Compound  Symmetry  System  Method  Remark  Result  measured
rhombohedral AlB6Sb7  R3  -  PET-OMat-S (machine-learned potential)  -  formation energy 0.38 eV/atom  -
cubic Ga3Y  Pm-3m  -  DFT-PBEsol  without LO-TO splitting  highest zone-center phonon 212 cm-1  -
cubic TiCaF6  Fm-3m  -  vdW-DF-C09  -  volume 17.4 Å³/atom  TiCaF6 (R-3m): volume 16.99 Å³/atom (diffraction)
monoclinic Mg2BaSi2O7  C2/c  (001) in-plane biaxial strain of +4.5%  rigid-ion Morse (force field)  without LO-TO splitting  highest zone-center phonon 936 cm-1  -
Sc3RuIr2Al3  P-62m  -3.6% uniaxial strain along [0001]  vdW-DF3-opt1  -  density of states within about 0.2 eV of the Fermi level 0.771 states/eV per atom; energy relative to the unstrained cell 7.842 meV/atom; uniaxial stress, positive in tension -4.531 GPa  -
rhombohedral Hg2Mg2S3Se  R3m  -  hybrid DFT (HSE06)  -  calculated smallest direct gap 1.387 eV; hole mass (harmonic mean over directions) 0.361 m_e; median energy of the optical transitions 6.354 eV  -
orthorhombic SnHfS2Te2  Imma  (001) in-plane biaxial strain of -1.2%  rev-vdW-DF2  -  volume 27.8 Å³/atom  -
tetragonal Co8Fe  I4/mmm  -  DFT (r2SCAN)  -  lattice constant a 7.466 Å; lattice constant c 3.524 Å; density 8.915 g/cm³; mean distance to the nearest neighbour 2.453 Å  -
HfNb5VN7  I4mm  -  MACE-MPA-0 (machine-learned potential)  -  volume 10.9 Å³/atom  -
C2F3N  P21/c  at 1.5 GPa  HSE06+D3(BJ)  -  calculated band gap 8.61 eV  -
orthorhombic Al4Pt5PdCa2  Cmmm  -  r²SCAN-L  -  volume 17.9 Å³/atom  -
tetragonal FeLu2O4  I4/mmm  -  DFT-PBEsol  -  density 9.888 g/cm³; mean distance to the nearest neighbour 1.989 Å; lattice constant a 3.645 Å; lattice constant c 11.88 Å; mean distance from the Lu site to its 9 nearest neighbours 2.495 Å  -
orthorhombic SrB2O4  Cccm  -  DFT-PBEsol  -  calculated band gap 5.11 eV  -
triclinic C14H12O8S4  P-1  +3.6% uniaxial deformation along [100], cell otherwise fixed  M06-2X  -  calculated smallest direct gap 4.138 eV  -
tetragonal CuPt5Co4  P4/mmm  (001) in-plane biaxial strain of +3%  DFT (LDA)  -  volume 13.0 Å³/atom  -
rhombohedral Ge2S3H2  R-3  under biaxial strain of +1.5% in the (0001) plane, other dimensions fixed  rev-vdW-DF2  -  calculated band gap 2.10 eV  -
cubic Zn3Sn  Pm-3m  -  OFR2  -  calculated band gap 0.00 eV  -
hexagonal Ni3Mn  P63/mmc  -  DFT (r2SCAN)  doubtful  shear modulus (Hill average) 77.93 GPa; Young's modulus (Hill average) 204.1 GPa; elastic constant C11 280.1 GPa; elastic constant C12 141.2 GPa; elastic constant C13 100.8 GPa; elastic constant C33 361.1 GPa  -
MgLiCuSnSTe3  P1  -  r²SCANh  -  calculated band gap 1.42 eV  -
tetragonal Al5Ru  P4/mmm  -  DFT (LDA)  -  volume 15.1 Å³/atom  -
monoclinic C8H6S2  P21/c  uniaxial strain ∥ [001]: +1.5%  DD-r²SCANH  -  calculated smallest direct gap 4.856 eV  -
VC  P63/mmc  started as NiAs type  DFT-PBEsol  -  formation energy -0.25 eV/atom  VC (B1, Fm-3m): formation enthalpy -105.1 kJ/mol (298 K)
tetragonal HgZn2S2Te  I-4m2  -  PBEsol+SOC  -  calculated band gap 0.21 eV  -
triclinic C4H20Al4Cl2P2O6  P-1  -  DFT (LDA)  -  calculated smallest direct gap 2.058 eV  -